According to DFT (r2SCAN), Mg substituting for V in NbVO5 (Pnma) (1 in 4) has a cell length a of 12.11 Å, a b-axis lattice constant of 5.582 Å, a c-axis lattice parameter of 7.094 Å, a mean distance between the dopant and its 4 nearest neighbours of 1.932 Å and a ΔV/V (per-atom volumes) of 3.827 %.

According to hybrid DFT (HSE06), CsBiSTe (R3m, no. 160) has a cell length a of 4.386 Å, a c-axis lattice parameter of 25.55 Å, a theoretical density of 5.870 g/cm3, a nearest-neighbor distance averaged over all atoms of 3.099 Å and a minimum distance between any two atoms of 2.917 Å.

At the DFT (r2SCAN) level, CaZnGe (P31m, no. 157) shows a cell length a of 6.956 Å and a c-axis lattice parameter of 4.371 Å.

According to DFT (r2SCAN), a Re dopant on a Ru site in RuO2 (P4_2/mnm, no. 136) (1 out of 8) (remark: doubtful: the cells may be in different spin or electronic states, so their differences needn't come from the stated change) has a cell length a of 4.512 Å, a c-axis lattice parameter of 3.114 Å and a ΔV/V (per-atom volumes) of 1.671 %.

At the DFT (r2SCAN) level, a C dopant on a N site (6-fold site) in Ca3NbN3 (Cmcm, no. 63) (1 out of 12) shows a cell length a of 8.881 Å, a b-axis lattice constant of 10.71 Å, a c-axis lattice parameter of 5.078 Å, a ⟨dNN⟩ at the dopant site of 1.967 Å and a ΔV/V (per-atom volumes) of 1.139 %.

At the DFT (r2SCAN) level, a Sb dopant on a Te site (site 2 of 3) in Zn2STe (Cm, no. 8) (1 out of 9) shows a cell length a of 7.017 Å, a b-axis lattice constant of 4.052 Å, a c-axis lattice parameter of 20.28 Å, a mean distance between the dopant and its 4 nearest neighbours of 2.551 Å and a ΔV/V (per-atom volumes) of -0.318 %.

According to hybrid DFT (HSE06), a Ge dopant on a Sn site in Sr2SnO4 (P4_2/ncm, no. 138) (1 out of 4) has a cell length a of 5.629 Å, a c-axis lattice parameter of 12.63 Å, a mean distance between the dopant and its 6 nearest neighbours of 1.914 Å and a ΔV/V (per-atom volumes) of -3.588 %.

According to hybrid DFT (HSE06), ZnS (Cm, no. 8) has a cell length a of 6.641 Å, a b-axis lattice constant of 3.834 Å and a c-axis lattice parameter of 15.85 Å.

At the DFT (PBEsol) level, a Mn dopant on a Ni site (site 2 of 2) in CoPt4Ni2Cu (P4mm, no. 99) (12.5% Mn doping) shows a cell length a of 2.690 Å, a c-axis lattice parameter of 14.41 Å, a mean distance between the dopant and its 12 nearest neighbours of 2.641 Å and a ΔV/V (per-atom volumes) of 0.431 %.

At the DFT (r2SCAN) level, Mg2Cd2HgTe5 (C2, no. 5) shows a cell length a of 14.55 Å, a b-axis lattice constant of 6.523 Å and a c-axis lattice parameter of 10.30 Å.

According to DFT (r2SCAN), K2AuSb (Cmcm) has a cell length a of 10.50 Å, a b-axis lattice constant of 7.856 Å and a c-axis lattice parameter of 6.577 Å. Measurements on it find a = 10.459 Å (powder diffraction, on the paper's own axes).

According to DFT (r2SCAN), a Mo dopant on an As site in famatinite-type Cu3AsSe4 (1 out of 4) has a cell length a of 5.574 Å, a c-axis lattice parameter of 11.03 Å, a mean distance between the dopant and its 4 nearest neighbours of 2.378 Å and a ΔV/V (per-atom volumes) of -0.003 %.

According to DFT (r2SCAN), CoPt2Cu4 (Immm, no. 71) has a cell length a of 2.697 Å, a b-axis lattice constant of 3.612 Å, a c-axis lattice parameter of 18.28 Å, a theoretical density of 13.11 g/cm3, a nearest-neighbor distance averaged over all atoms of 2.551 Å and a minimum distance between any two atoms of 2.472 Å.

At the DFT (r2SCAN) level, IrCoPtAl (P4mm, no. 99) shows a cell length a of 2.802 Å and a c-axis lattice parameter of 6.901 Å.

According to DFT (r2SCAN), SrNi2As2O8 (R-3, no. 148) has a cell length a of 4.925 Å and a c-axis lattice parameter of 22.36 Å.

At the DFT (r2SCAN) level, a S dopant on a N site in Yb2CN2O2 (P-3m1, no. 164) (1 out of 8) shows a cell length a of 3.682 Å, a c-axis lattice parameter of 8.344 Å, a ⟨dNN⟩ at the dopant site of 1.585 Å and a ΔV/V (per-atom volumes) of 4.467 %.

According to DFT (r2SCAN), ZrTaIr2 (P4/mmm, no. 123) has a cell length a of 2.988 Å and a c-axis lattice parameter of 7.527 Å.

According to DFT (r2SCAN), Sr3FeN3 (P6_3/m, no. 176) has a cell length a of 7.610 Å and a c-axis lattice parameter of 5.286 Å.

According to r2SCAN+rVV10, a Br dopant on a Se site (site 1 of 3) in Pt2SSe3 (P3m1, no. 156) (3.7% Br doping) has a cell length a of 3.687 Å, a c-axis lattice parameter of 10.55 Å, a mean distance between the dopant and its 3 nearest neighbours of 2.659 Å and a ΔV/V (per-atom volumes) of 0.233 %.

At the DFT (PBEsol) level, Sr4Ag (Fdd2, no. 43) shows a cell length a of 14.36 Å, a b-axis lattice constant of 15.04 Å, a c-axis lattice parameter of 8.634 Å, a theoretical density of 3.265 g/cm3, a nearest-neighbor distance averaged over all atoms of 3.092 Å and a minimum distance between any two atoms of 3.086 Å.

According to r2SCAN+D3(BJ), Si substituting for Ga (site 5 of 7) in Ga7AlTe4Se4 (P3m1) (1 in 21) has a cell length a of 3.916 Å, a c-axis lattice parameter of 32.92 Å, a mean distance between the dopant and its 4 nearest neighbours of 2.539 Å and a ΔV/V (per-atom volumes) of -0.711 %.

At the DFT (r2SCAN) level, Si4GeSn3 (Pmm2, no. 25) shows a cell length a of 4.169 Å, a b-axis lattice constant of 8.253 Å and a c-axis lattice parameter of 5.929 Å.

According to hybrid DFT (HSE06), Cd substituting for Na in NaBaGaF6 (P312) (1 in 6) has a cell length a of 5.652 Å, a c-axis lattice parameter of 5.363 Å, a mean distance between the dopant and its 6 nearest neighbours of 2.476 Å and a ΔV/V (per-atom volumes) of 1.701 %.

According to DFT (PBEsol), a Pr dopant on a La site (4-fold site) in La4SbN2 (Cmcm, no. 63) (12.5% Pr doping) has a cell length a of 3.976 Å, a b-axis lattice constant of 12.56 Å, a c-axis lattice parameter of 12.96 Å, a mean distance between the dopant and its 4 nearest neighbours of 2.683 Å and a ΔV/V (per-atom volumes) of -1.146 %.